DFT results

ordered MnS0.5Se0.5 (space group P3m1), biaxially strained by +1.6% in the (10-10) plane by WC (remark: not the ground state) -> mean Fermi speed 1.657 10⁵ m/s, largest local spin magnetic moment μ_spin 4.264 Bohr magnetons
Cd5HgS6 (space group Cm), biaxially strained by +1% in the (001) plane by Stillinger-Weber (force field) -> mean atomic volume 25.2 Å^3/atom
ordered Ge0.25Si0.75 (space group R3m), biaxially strained by +2% in the (0001) plane by LDA -> mean atomic volume 20.7 Å^3/atom
face-centered cubic Zr by PW91 -> density of states N(E) averaged over approximately E_F ± 0.2 eV 1.417 states/eV per atom, mean Fermi speed 5.129 10⁵ m/s, direction-averaged ω_p 6.920 eV, orientation-averaged ρλ product 5.683 10⁻¹⁶ Ω m²
Zn6MnO8 (space group Fm-3m) by r2SCAN -> lowest zone-center optical phonon frequency (negative if imaginary) 78.10 cm⁻¹
BaSrPb2O6 (space group Pmma), Pmma site ordering, fraction of unlike pairs = 33% by LDA -> mean atomic volume 15.2 Å^3/atom
Li4NbCu3O8 (space group C2/m), biaxially strained by +4.5% in the (001) plane by HSEsol -> largest local spin magnetic moment μ_spin 1.000 Bohr magnetons
Ni4B3 (space group Pnma), biaxially strained by +1.6% in the (010) plane by PBEsol -> distance from B to its farthest first-shell neighbor 2.442 angstrom, lattice strain perpendicular to the (010) planes -1.834 %
SnSi6C7 (space group R3m), at 2 GPa by PBEsol -> CBM effective mass 0.41 m_0
LiGaS2 (space group Cm) by PET-OMat-S+D3(BJ) (machine-learned potential) -> configurational energy (Pmn21 ordering taken as zero) 22.04 meV/atom
ordered Hg0.5Zn0.5Se (space group P6_3mc) by PBEsol -> formation energy from the elements -0.40 eV/atom
ordered GaSe0.5S0.5 (space group P3m1), at 4.5 GPa by PBE0 -> calculated minimum direct band gap 2.776 eV
Cr3InN4 (space group Pm-3m) by PBE (remark: not the ground state) -> formation energy from the elements 0.04 eV/atom
ZrMoS4 (space group P2/m) by r2SCAN+rVV10 -> total magnetic moment per atom 0.28 μB/atom
BiSbSe3, sheet, +2.25% biaxial strain in its plane by r2SCAN+D4 -> CBM effective mass 0.12 m_0
Ca3Ni4As4 (space group I-43m) by PBE -> unit cell dimension a 7.365 angstrom
SiO2 (space group P6_322), +2.4% equibiaxial strain in (0001), other strain components zero by SevenNet-0+D3(BJ) (machine-learned potential) (remark: without LO-TO splitting) -> highest-frequency Γ mode without LO–TO splitting 1217 cm⁻¹ [experiment: unstrained SiO2 (P42/mnm): highest zone-centre phonon = 966.2 cm⁻¹ (Raman)]
SnSi4C5 (space group P3m1) by PET-OMat-S (machine-learned potential) (remark: without LO-TO splitting) -> highest-frequency Γ mode without LO–TO splitting 913 cm⁻¹
In2AlAs3 (space group P3m1), -3% strain applied along the [1-100] axis by GW (G0W0 from PBE) -> calculated minimum direct band gap 0.663 eV
In2GaAlO6 (space group R3), -4.5% biaxial strain in the (0001) plane, other dimensions held by PBEsol -> energy difference ΔE with respect to the unstrained lattice 77.73 meV/atom, avg. in-plane stress (+ = tension) -28.24 GPa
In3GaTe2Se2 (space group P3m1), +2.4% biaxial strain in the (0001) plane by r2SCAN+D3(BJ) -> unit cell dimension a 4.202 angstrom, unit cell dimension c 16.96 angstrom, volumetric mass density 5.295 g cm⁻³, ⟨d_NN⟩ 2.704 angstrom, minimum first-shell coordination distance d_min of Te 2.813 angstrom, distance from Te to its farthest first-shell neighbor 2.817 angstrom
Li7Pb2 (space group Cmmm), +1.5% uniaxial strain along [100] by r2SCAN+rVV10 -> density of states N(E) averaged over approximately E_F ± 0.4 eV 0.184 states/eV per atom
Na2SeO (space group P-6m2) by PBE -> formation energy from the elements -0.81 eV/atom
AgCuAl2 (space group P-6m2), biaxially strained by -1% in the (0001) plane by r2SCAN -> mean atomic volume 14.6 Å^3/atom